| Compound | Space group | Case | experiment | Theory | Remark | Result |
|---|---|---|---|---|---|---|
| Al3P2As | I-4m2 | - | - | MACE-MPA-0 (machine-learned potential) | - | lowest Γ-point phonon frequency excluding acoustic modes (imaginary reported as negative) 116.1 1/cm |
| CsCl-type MgPd | - | - | - | DFT-PBE | - | density of states within about 0.2 eV of the Fermi energy 0.458 states/eV per atom; mean magnitude of the group velocity on the Fermi surface 7.892 10⁵ m/s |
| Li$_2$TaNbO$_6$ | Fm-3m, #225 | - | - | mBJ | doubtful | CBM effective mass 0.54 m₀ |
| LaYAl$_2$O$_6$ | P-3m1, #164 | - | - | DFT-PBE | - | m$_h$* (harmonic average over directions) 1.772 m₀; G$_{VRH}$ 57.08 GPa; Young's modulus E in the Hill approximation 152.7 GPa; elastic modulus C$_{11}$ 187.8 GPa; elastic modulus C$_{12}$ 124.8 GPa |
| ZrTaVSi$_6$ | P2, #3 | - | - | PW91 | - | density of states within about 0.2 eV of the Fermi energy 0.270 states/eV per atom |
| WMoO6 | - | sheet, +2.4% uniaxial strain along a shortest lattice vector | - | DFT-PBE | doubtful | EA 7.03 eV |
| Nd$_2$BiO$_2$ | I4/mmm, #139 | -1% equibiaxial strain in (001) | - | SevenNet-l3i5 (machine-learned potential) | - | strain energy per atom 2.268 meV per atom; average in-plane stress (σ$_{xx}$ + σ$_{yy}$)/2 (tensile > 0) -1.610 GPa |
| CuFe2O4 | Fd-3m | - | density = 5.42 g/cm³ (cubic spinel, X-ray density), a = 8.37 Å (cubic spinel) | DFT-PBEsol | - | density ρ 6.083 g/cm³; average distance from each atom to its closest neighbor 1.914 angstrom; lattice parameter a 8.054 angstrom; Fe-site bond length averaged over the 6 nearest neighbours 1.910 angstrom |
| B1 LaN | - | - | a = 5.3 Å (NaCl type), density = 6.85 g/cm³ (cubic, theoretical density) | DFT-PBE | - | lattice parameter a 5.306 angstrom; density ρ 6.798 g/cm³; average distance from each atom to its closest neighbor 2.653 angstrom |
| Mg4S3Te | Pm | +0.75% uniaxial strain along [010] | - | PET-MAD-S 1.6 (machine-learned potential) | - | strain energy per atom 0.240 meV per atom; σ$_{uniaxial}$ (tensile > 0) 0.387 GPa |
| BaSrTi$_2$O$_6$ | P4/mmm, #123 | -2.4% axial strain along [110] at fixed cross-section | - | CHGNet 0.3.0 (machine-learned potential) | - | strain energy per atom 6.674 meV per atom; σ$_{uniaxial}$ (tensile > 0) -7.135 GPa |
| BaCl$_2$ | P-62m, #189 | -1.5% axial strain along [11-20] at fixed cross-section | - | DFT (LDA) | - | m$_h$* (harmonic average over directions) 1.062 m₀ |
| antifluorite Na2Se | Fm-3m | - | volume = 26.31 Å³/atom (diffraction) | PET-OMAD-S (machine-learned potential) | - | V/N 26.0 Å³ per atom |
| cubic perovskite BaTiO$_3$ | - | +2.4% equibiaxial strain in (001) | unstrained BaTiO3 (Pm-3m): band gap = 3.41 eV (thermal gap from high-temperature equilibrium conductivity (above 600 C), conductivity minimum vs PO2) | B3LYP | - | calculated electronic band gap 3.16 eV |
| InGaAsSb | I-4m2, #119 | - | - | DFT-PBE | - | V/N 29.8 Å³ per atom |
| LaSO | Cmce, #64 | - | - | DFT-r2SCAN | - | calculated direct gap E$_g$,dir 2.397 eV |
| 3R-CuInO$_2$ | - | uniaxial strain ε = -3% along [0001] | unstrained CuInO2 (R-3m): volume = 13.60 Å³/atom (diffraction) | PET-OMat-S+D3(BJ) (machine-learned potential) | - | V/N 13.8 Å³ per atom |
| BiTe | R-3m, #166 | +1% equibiaxial strain in (0001) | - | MACE-MPA-0 (machine-learned potential) | doubtful: it relaxed to a cell whose proportions differ from the given one's by over 8% | strain energy per atom 0.185 meV per atom; average in-plane stress (σ$_{xx}$ + σ$_{yy}$)/2 (tensile > 0) 0.094 GPa |
| LiNaClBr | R3m, #160 | +3% equibiaxial strain in (0001) | - | DFT-PBE | - | lowest Γ-point phonon frequency excluding acoustic modes (imaginary reported as negative) 61.33 1/cm; orientationally averaged electronic relative permittivity ε$_r$,∞ 2.849 |
| Fe$_2$Ni | I4/mmm, #139 | - | - | PW91 | - | net spin moment 1.97 μB/atom |
| Pb$_2$SnTiO$_6$ | Fm-3m, #225 | - | - | MACE-MPA-0 (machine-learned potential) | - | ΔE (vs. Pmm2 phase) 25.11 meV per atom |
| tetragonal Sr2HfNbO6 | P4/mmm | - | - | DFT-r2SCAN | - | E$_{form}$ -3.33 eV atom⁻¹ |
| ScAlAs$_2$ | P3m1, #156 | - | - | DFT (LDA) | - | m$_h$* (harmonic average over directions) 2.075 m₀; G$_{VRH}$ 14.13 GPa; Young's modulus E in the Hill approximation 39.55 GPa; elastic modulus C$_{11}$ 90.54 GPa; elastic modulus C$_{12}$ 48.50 GPa |
| PrN | Fm-3m | +0.5% biaxial strain in the (001) plane | - | SevenNet-0 (machine-learned potential) | without LO-TO splitting | highest phonon wavenumber at q = 0 (without LO–TO splitting) 176 1/cm |
| Ce$_3$ZrO$_8$ | C2/m, #12 | - | - | DFT-PBEsol | - | lowest Γ-point phonon frequency excluding acoustic modes (imaginary reported as negative) 53.11 1/cm |
| Hf3S4Se2 | - | sheet, -0.75% biaxial strain in its plane | - | WC | doubtful | CBM effective mass 0.38 m₀ |
| Mn2Mo | P63/mmc | - | - | RPBE | - | calculated electronic band gap 0.00 eV |
| Te2SO9 | Cmmm | at 8 GPa | - | DFT-PBE | - | V/N 12.7 Å³ per atom |
| CdSnTe$_2$ | P4mm, #99 | - | - | optB88-vdW | - | density of states within about 0.2 eV of the Fermi energy 0.373 states/eV per atom; mean magnitude of the group velocity on the Fermi surface 4.447 10⁵ m/s |
| InGaZnO$_4$ | R3m, #160 | uniaxial strain ε = +1% along [11-20] | - | DFT-PBEsol | - | strain energy per atom 0.458 meV per atom; σ$_{uniaxial}$ (tensile > 0) 1.509 GPa |
| Co$_2$InSb | Fm-3m, #225 | at 4 gigapascals | - | DFT-PBE | - | V/N 15.6 Å³ per atom |
| PtSSe | P-6m2 | - | - | PBE+D3(BJ) | - | V/N 18.7 Å³ per atom |